Computed values

Experiment gives unstrained MnS2 (pyrite, Pa-3) an ordered moment of 5 μB (for Mn). Within RPBE, orthorhombic manganese disulfide (space group Pnnm, orthorhombic) (biaxial ε∥ = +1.5%, (001) plane) is found to have a largest spin moment on one atom of 1.364 μB.

A 2D form of MoSeTe was studied in PBE, where its lattice constant a equals 3.436 Å, its mean distance to the nearest neighbour equals 2.614 Å, its height between the outermost atoms equals 3.483 Å, its shortest distance from Mo to its first shell of neighbours equals 2.559 Å and its longest distance from Mo to its first shell of neighbours equals 2.724 Å.

trigonal ScAlN₂ (space group P3m1, trigonal) (+0.75% uniaxial deformation along [0001]) was studied in PBEsol, where its energy relative to the unstrained cell equals 0.194 meV/atom and its uniaxial stress, positive in tension equals 0.672 GPa.

Within PET-OMat-S (machine-learned potential), a sheet of GeBi2S2Te2 (+1.6% uniaxial strain in its plane, at right angles to a shortest lattice vector) is found to have a lowest optical phonon at the zone centre (negative if imaginary) of 22.62 cm⁻¹.

Experimentally, unstrained BaTiO3 (P4mm) has a smallest direct gap of 3.05 eV (298 K, optical absorption). Within PBEsol, BaTiO3 (space group Amm2) (+1% biaxial strain in the (100) plane) is found to have a theoretical smallest direct gap of 2.689 eV.

La2Sc2PbSi (space group I4mm) was studied in PET-OMAD-S (machine-learned potential), where its formation energy equals -0.54 eV/atom.

A 2D form of tin disulfide was studied in PBEsol, where its electron effective mass equals 0.37 m_e.

Within PBE, Ba3HfZr2O9 (space group Cmmm) (+1.5% biaxial strain in the (001) plane) (remark: doubtful) is found to have a hole mass (harmonic mean over directions) of 1.183 m_e.

Within LDA, trigonal W₂ZrS₆ (space group P3m1, trigonal) (biaxial ε∥ = -0.5%, (0001) plane) (remark: doubtful) is found to have a density of states within about 0.2 eV of the Fermi level of 0.129 states/eV per atom.

orthorhombic PbSn₃O₈ (space group Cmmm, orthorhombic) was studied in MACE-MPA-0 (machine-learned potential) (remark: without LO-TO splitting), where its highest zone-center phonon equals 671 cm-1.

Experimentally, unstrained CaPd2As2 (I4/mmm) has a band gap of 0 eV (a metal, no gap). tetragonal CaPd₂As₂ (space group I4/mmm, tetragonal) (at the lattice parameters of BaPd₂As₂) was studied in rSCAN, where its theoretical band gap equals 0.00 eV.

rhombohedral Cd₂AsCl (space group R3m, rhombohedral) was studied in PBEsol, where its volume equals 28.8 Å³/atom.

Within PBE, rhombohedral Nb₂Ta₃Ru₃ (space group R3̄m, rhombohedral) (at 12 GPa) is found to have a theoretical band gap of 0.00 eV.

rhombohedral SnGe₇ (space group R3m, rhombohedral) (biaxial ε∥ = +3%, (0001) plane) was studied in PBEsol, where its volume equals 25.4 Å³/atom.

SrSbFeMnO6 (space group R3) was studied in HSEsol, where its largest spin moment on one atom equals 4.144 μB.

Experimentally, NbZn3 (Pm-3m) has a volume of 15.22 Å³/atom (diffraction). Within PET-OMAD-S (machine-learned potential), L12 NbZn₃ is found to have a volume of 14.6 Å³/atom.

Experiment gives unstrained Rb2SiF6 (Fm-3m) a highest zone-centre phonon of 732 cm⁻¹ (powder, infrared absorption in Nujol mull). cubic Rb2SiF6 (space group Fm-3m) (+1% uniaxial strain along [001], other dimensions held) was studied in PBE (remark: without LO-TO splitting), where its highest zone-center phonon equals 686 cm-1.

orthorhombic TlGaSeTe (space group Ima2, orthorhombic) was studied in PBE, where its volume equals 30.2 Å³/atom.

SnSi4Ge5 (space group I-4) (+1% uniaxial strain along [001]) was studied in GW (G0W0 from PBE), where its theoretical band gap equals 0.85 eV.

W2MoS3Se3 (space group Cm) (+0.75% biaxial strain in the (001) plane) was studied in GFN1-xTB (tight binding), where its volume equals 18.3 Å³/atom.

Within PBE+D3(BJ), monoclinic ZrSSe (space group C2/m, monoclinic) is found to have a volume of 23.2 Å³/atom.

Within HSE06, GeZnO2 (space group P3m1) (on the lattice of CdZnO2) is found to have a theoretical band gap of 1.48 eV.

Within EAM (force field), monoclinic AgCuAl (space group C2/m, monoclinic) (biaxial ε∥ = +3%, (001) plane) (remark: doubtful: it relaxed to a cell whose proportions differ from the given one's by over 8%) is found to have an energy relative to the unstrained cell of 9.628 meV/atom and a mean in-plane stress, positive in tension of 3.126 GPa.

Measurements on BP (F-43m) find a smallest direct gap of 4.25 eV (film, photo- and electroreflectance). zinc-blende BP (space group F-43m) (-1% uniaxial strain along [111]) was studied in GLLB-SC, where its theoretical smallest direct gap equals 3.956 eV.